When the (31-1) surface of Ti5N2 (C2/c) is calculated with DFT-r2SCAN, the surface energy is 2.52 J/m².
When CoSiTe (Pbca, orthorhombic) is calculated with r2SCAN+rVV10, the volume is 16.7 Å³ per atom.
When RuGa2 (Fddd) is measured, the formation enthalpy is -123 kJ/mol (powder, high-temperature direct synthesis calorimetry). We ran DFT-r2SCAN on RuGa2 (Fddd) and found that its energy of formation is -0.44 eV per atom.
We ran DFT-r2SCAN on CoPdPt2 (R-3m, rhombohedral) and found that its energy of formation is -0.10 eV per atom.
When KLa12Sn2VO24 (R3) is calculated with DFT-r2SCAN, the shear modulus is 33 GPa and the Young's modulus is 88 GPa.
We ran r2SCAN+rVV10 on Sr9C28O6 (P312, trigonal) and found that its shear modulus is 65 GPa and its Young's modulus is 166 GPa.
We ran DFT-r2SCAN on LiGdGe28Te6Se24 (Pm, monoclinic) (remark: the magnetic order is undecided) and found that its largest atomic moment is 7.00 μB, its magnetisation is 0.05 T and its lead of parallel spins over the best other order is 0.0 meV per magnetic atom.
We ran DFT-r2SCAN on Ru3B2 (P-62m, hexagonal) and found that its shear modulus is 171 GPa and its Young's modulus is 434 GPa.
When TiSi8N12 (P21/m, monoclinic) is calculated with DFT-r2SCAN, the bulk modulus is 234 GPa.
When Ti5S6 (P-3m1, trigonal) is calculated with r2SCAN+rVV10 (remark: the magnetic order is undecided), the largest atomic moment is 0.54 μB, the magnetisation is 0.00 T, the size of the spin polarisation at Fermi level is 0.00 % and the lead of parallel spins over the best other order is -4 meV per magnetic atom.
When HfTiWC3 (Imm2, orthorhombic) is calculated with DFT-r2SCAN, the volume is 10.9 Å³ per atom.
We ran r2SCAN+U on the (0001) surface of W2O3 (R-3c, rhombohedral) and found that its surface energy is 1.80 J/m².
When the (112) surface of Cr3Si4 (I4/mmm, tetragonal) (NM calculation) is calculated with DFT-r2SCAN, the work function is 4.23 eV.
Experiment gives Cs2Cd3Te4 (Ibam) a band gap of 2.45 eV (direct). When Cs2Cd3Te4 (Ibam, orthorhombic) is calculated with DFT-HSE06, the calculated band gap is 2.49 eV.
When PbCd3Si2O9 (P21/c, monoclinic) is calculated with DFT-HSE06, the calculated least direct gap is 2.71 eV and the calculated band gap with spin-orbit coupling is 2.64 eV.
We ran DFT-HSE06 on NaSr(BF4)(SO4) (Pmmn) and found that its calculated least direct gap is 7.14 eV and its density is 2.95 g/cm³.
We ran DFT-r2SCAN on the (10-12) surface of hexagonal MgB2 and found that its surface energy is 2.09 J/m².
We ran DFT-r2SCAN on Zr3C2Bi2 (R-3m, rhombohedral) and found that its net moment is 0.00 μB per atom.
When TiSi2O6 (C2, monoclinic) is calculated with DFT-HSE06, the energy of formation is -2.99 eV per atom.
We ran DFT-r2SCAN on the (101) surface of Sn2GeO6 (P42/mnm, tetragonal) and found that its surface energy is 1.41 J/m².
When Pt2FeAl (P4/mmm, tetragonal) is calculated with DFT-r2SCAN, the energy of formation is -0.68 eV per atom.
When the (0001) surface of NiAs2O6 (P-31m) is calculated with DFT-r2SCAN, the ionization potential is 6.57 eV.
We ran DFT-r2SCAN on the (110) surface of ZrNiSb (F-43m, cubic) (NM calculation) and found that its work function is 4.16 eV.
When neutral V_Se in Rb3Sc3PoSe5 (Cm, monoclinic) (Se-rich limit) is calculated with DFT-r2SCAN, the defect formation energy is 4.38 eV.